First-principles data

r²SCAN+rVV10 predicts that ZrTi2Ge (121) (space group No. 86) has a surface energy of 2.11 J/m².

r2SCAN meta-GGA predicts that Zr5Hg3 (space group No. 123) has a density of 10.01 g/cm³, an energy above competing phases of 20 meV/atom, a cohesive energy of 3.94 eV/atom and a states at Fermi level of 0.89 per eV per atom.

r2SCAN meta-GGA predicts that the (101) surface of La2MgNi2 (space group P4/mbm) (no spin) has a surface energy of 0.96 J/m².

r2SCAN meta-GGA predicts that NdMn6Ge6 (space group No. 38) has a density of 7.18 g/cm³, an energy above competing phases of 78 meV/atom and a states at Fermi level of 0.42 per eV per atom.

HSE06 hybrid DFT predicts that calcium tungstate (CaWO4) (space group No. 13) has a net magnetic moment of 0.00 μB per atom.

DFT-LDA predicts that Ta2V3C4 (space group No. 12) has a density of 10.15 g/cm³, an energy above competing phases of 82 meV/atom and a states at Fermi level of 0.42 per eV per atom.

r2SCAN meta-GGA predicts that delafossite CuScO2 (space group R-3m) has a shear modulus of 49 GPa and a Young's modulus of 133 GPa.

r2SCAN meta-GGA predicts that defect chalcopyrite CdGa2S4 (space group I-4) has a volume of 22.8 Å³ per atom. Measurements on CdGa2S4 (I-4) find a volume of 22.37 Å³/atom (diffraction).

r²SCAN+rVV10 gives ordered Sr0.8Ca0.2O (001) (space group No. 87) an ionization potential of 3.84 eV.

r2SCAN meta-GGA predicts that Ti2WO6 (space group P42/mnm) has a computed least direct gap of 0.28 eV.

GW (G0W0@r²SCAN) gives Al2Si2O7 (space group C2/c) a computed band gap of 8.93 eV.

r2SCAN meta-GGA predicts that TaMnAl (space group No. 74) has a volume of 15.0 Å³ per atom.

the study of doping limits (r²SCAN, against HSE06's band edges) predicts that Na2CN2 (space group C2/m) has a n-type doping limit below the conduction-band bottom of 0.422 eV and a p-type doping limit above the valence-band top of 1.23 eV.

HSEsol predicts that CaPb15Te16 (space group No. 229) has a volume of 33.3 Å³ per atom.

r2SCAN meta-GGA gives MnP-type nickel monosilicide (011) (space group No. 62) an adsorption energy of whole NH3 in r2SCAN of -0.92 eV.

r2SCAN meta-GGA predicts that CaCu4Al6 (space group P-6m2) has a shear modulus of 51 GPa and a Young's modulus of 130 GPa.